Volume, by material and method

Eu3GaP3 (Cmce). Calculations give 26.13 Å³/atom with PBE+U and 24.26 Å³/atom with r²SCAN+rVV10. Experiment gives 25.75 Å³/atom (diffraction).

C2H2BNF4 (P21). Calculations give 10.58 Å³/atom with r²SCAN+rVV10. Measurements give 11.65 Å³/atom (173 K, diffraction).

sidorenkite (Na3Mn(CO3)(PO4)). Calculations give 11.75 Å³/atom with r2SCAN meta-GGA, 11.69 Å³/atom with r²SCAN+U+rVV10, 12.56 Å³/atom with MACE-MPA-0 (machine-learned potential), 11.98 Å³/atom with DFT (PBEsol) and 12.49 Å³/atom with PET-OMat-S (machine-learned potential). Measurements give 12.01 Å³/atom (300 K, diffraction).

hcp Er. Calculations give 30.89 Å³/atom with DFT (PBE), 29.65 Å³/atom with PBE+D3, 30.74 Å³/atom with BEEF-vdW, 30.55 Å³/atom with MACE-MPA-0 (machine-learned potential) and 29.83 Å³/atom with DFT (PBEsol). In the lab it is 30.50 Å³/atom (43 K, diffraction) and 30.64 Å³/atom (diffraction).

C7H15N3O6 (P1). Calculations give 8.1 Å³/atom with r²SCAN+rVV10. Measurements give 8.51 Å³/atom (105 K, diffraction).

NaAlI4 (Pnma). Calculations give 39.61 Å³/atom with r²SCAN+rVV10. Measurements give 41.29 Å³/atom (diffraction).

Tl2Ti(IO3)6 (R-3). Calculations give 16.09 Å³/atom with r2SCAN meta-GGA. In the lab it is 15.88 Å³/atom (296 K, diffraction).

Sr3B6O11F2 (P21). Calculations give 11.02 Å³/atom with r2SCAN meta-GGA. In the lab it is 11.08 Å³/atom (293 K, diffraction).

NbNiP2 (Pnma). Calculations give 13.84 Å³/atom with DFT (PBE) and 13.71 Å³/atom with r2SCAN meta-GGA. Measurements give 13.78 Å³/atom (diffraction).

C4H20B6N2O14 (P-1). Calculations give 7.97 Å³/atom with r²SCAN+rVV10. Measurements give 8.29 Å³/atom (120 K, diffraction).

CsSi3O6(OH) (P212121). Calculations give 15.02 Å³/atom with r2SCAN meta-GGA. Experiment gives 14.89 Å³/atom (diffraction).

vacancy-ordered double perovskite Cs2SnCl6. Calculations give 28.23 Å³/atom with PET-OMAD-S+D3(BJ) (machine-learned potential), 31.89 Å³/atom with PET-MAD-S 1.6 (machine-learned potential), 27.98 Å³/atom with DFT-LDA, 31.03 Å³/atom with vdW-DF-cx and 34.51 Å³/atom with DFT (PBE). In the lab it is 30.77 Å³/atom (diffraction), 30.97 Å³/atom (diffraction) and 30.78 Å³/atom (diffraction).